Simulation summary

Nb10SnPb (space group No. 12), under uniaxial strain of -0.75% in the [100] direction / PBEsol / electronic DOS in a window of about ±0.4 eV centered on the Fermi energy: 0.830 states/eV per atom / strain energy per atom: 0.391 meV atom⁻¹ / uniaxial stress σ (positive in tension): -1.085 GPa
ZnTlAlSe2STe (space group P1) / r2SCAN+rVV10 / formation enthalpy: -0.65 eV atom⁻¹
Sr3CaN4H2 (space group No. 1) / r2SCAN / average bond length from Ca to its 7 closest atoms: 2.482 Å
TlAlPAs (space group No. 160) / LDA (remark: doubtful: the gap is so narrow that the bands may be inverted) / hole effective mass (harmonic mean over directions): 0.061 m_e
SnGeSi4 (space group No. 119) / GAM / single-crystal elastic constant C13: 46.18 GPa / single-crystal elastic constant C33: 133.9 GPa / single-crystal elastic constant C44: 66.58 GPa / Poisson's ratio (Hill): 0.201 / empirically estimated Vickers hardness: 8.460 GPa / longitudinal wave velocity of the polycrystalline aggregate: 6.405 km s⁻¹
SrPbZn2O2S2 (space group P3m1) / HSE06+BSE / n(589 nm) with excitonic effects: 2.613
ZrTaSeTe3 (space group No. 156) / rev-vdW-DF2 (remark: without LO-TO splitting) / ω_max(Γ): 246 cm⁻¹
ordered Hg0.5Cd0.5Se (space group No. 26) / B3PW91 / calculated smallest valence-to-conduction band gap at the same k-point: 0.953 eV
LaPdZn2Si (space group Imm2) / r2SCAN / volume per atom: 18.8 Å³/atom
CsVBr6 (space group C2/m) / PBEsol (remark: doubtful: the gap is so narrow that the bands may be inverted) / hole effective mass (harmonic mean over directions): 0.554 m_e
Ti2Ir2Rh3Pt (space group No. 69) / HSE06 / electronic DOS in a window of about ±0.4 eV centered on the Fermi energy: 0.427 states/eV per atom / Voigt–Reuss–Hill shear modulus: 179.2 GPa / Young's modulus E in the Hill approximation: 446.0 GPa / max. Γ phonon freq. (computed cell): 269.6 cm⁻¹ / mixing enthalpy with respect to P4/mmm TiIrPt2 and P4/mmm TiIrRh2: -30.69 meV atom⁻¹ / Poisson's ratio (Hill): 0.244
ScHfS (space group No. 129) / SevenNet-0 (machine-learned potential) / Voigt–Reuss–Hill shear modulus: 29.45 GPa / Young's modulus E in the Hill approximation: 80.14 GPa / single-crystal elastic constant C11: 117.8 GPa / single-crystal elastic constant C12: 85.52 GPa / single-crystal elastic constant C13: 72.84 GPa / single-crystal elastic constant C33: 172.0 GPa
Al6AsSb5 (space group P3m1), on the lattice of Ga6AsSb5 / HSE06 / calculated energy gap: 1.15 eV
InGa3PSb3 (space group No. 156) / MS-B86bl / electronic DOS in a window of about ±0.2 eV centered on the Fermi energy: 0.070 states/eV per atom
La2PtGa3 (space group No. 44) / r2SCAN / volume per atom: 23.6 Å³/atom
MgCd2HgSeTe3 (space group No. 8) / WC / average electron effective mass: 0.04 m_e
CaCo2SiSn (space group No. 107) / HSE06 / frequency of the lowest Γ-point optical mode (negative values denote imaginary frequencies): 159.5 cm⁻¹
Sr2Au (space group No. 58), -1.2% biaxial strain parallel to (010) / HSE06 / frequency of the lowest Γ-point optical mode (negative values denote imaginary frequencies): 40.00 cm⁻¹
NaMgAsO4 (space group No. 82), at p = 10 GPa / r2SCAN / calculated smallest valence-to-conduction band gap at the same k-point: 5.301 eV
TiNbC2 (space group No. 166) / LDA / electronic DOS in a window of about ±0.2 eV centered on the Fermi energy: 0.307 states/eV per atom / ⟨v_F⟩: 6.231 10⁵ m/s
Sc3ZrAs2 (space group No. 115) / HSEsol+SOC / electronic DOS in a window of about ±0.2 eV centered on the Fermi energy: 0.523 states/eV per atom
Sn2CGe (space group No. 42) / BEEF-vdW / volume per atom: 26.7 Å³/atom
LiS8 (space group P-1), at 1.5 GPa / rVV10 / frequency of the lowest Γ-point optical mode (negative values denote imaginary frequencies): 38.96 cm⁻¹
2H-WSe2, +1.5% [11-20]/[0001] shear strain / LDA (remark: without LO-TO splitting) / ω_max(Γ): 310 cm⁻¹; vs observed: unstrained WSe2 (P63/mmc): highest zone-centre phonon = 310 cm⁻¹ (resonant Raman scattering)
Li4Ba2Ca2SbAs3 (space group No. 8) / LDA (remark: doubtful: it includes the strain energy of another functional's geometry) / formation enthalpy: -1.04 eV atom⁻¹
ilmenite-type NiTiO3, uniaxial ε_[0001] = -1.5%, ε_⊥ = 0 / B3LYP (remark: not the ground state; without LO-TO splitting) / ω_max(Γ): 715 cm⁻¹; vs observed: unstrained NiTiO3 (R-3): highest zone-centre phonon = 705 cm⁻¹ (powder, Raman spectroscopy)
NbFeSb half-Heusler, -1% biaxial strain parallel to (001) / HSE06 / calculated smallest valence-to-conduction band gap at the same k-point: 2.106 eV
BaSiO3 (space group No. 166), -1.2% biaxial strain parallel to (11-20) / r2SCAN / static dielectric constant κ: 18.8; vs observed: unstrained BaSiO3 (P212121): static permittivity = 11.1 (polycrystal, 92.4% dense, Hakki-Coleman resonator)
RuGa2 (space group No. 70), +0.75% biaxial strain parallel to (001) / PBEsol / strain energy per atom: 1.163 meV atom⁻¹ / avg. in-plane stress (+ = tension): 2.235 GPa
CsPbTlCl6 (space group No. 149) / evGW@r2SCAN / calculated energy gap: 5.25 eV
Y3Zr2TiN6 (space group C2/m) / PET-OMAD-S (machine-learned potential) / Voigt–Reuss–Hill shear modulus: 145.5 GPa / Young's modulus E in the Hill approximation: 352.2 GPa / max. Γ phonon freq. (computed cell): 578.2 cm⁻¹ / mixing enthalpy with respect to R-3m YTiN2 and R-3m YZrN2: 13.47 meV atom⁻¹ / Poisson's ratio (Hill): 0.210 / longitudinal wave velocity of the polycrystalline aggregate: 7.811 km s⁻¹
ilmenite CdSnO3 (space group R-3), +0.75% uniaxial strain along [11-20] / LDA / strain energy per atom: 0.402 meV atom⁻¹ / uniaxial stress σ (positive in tension): 1.350 GPa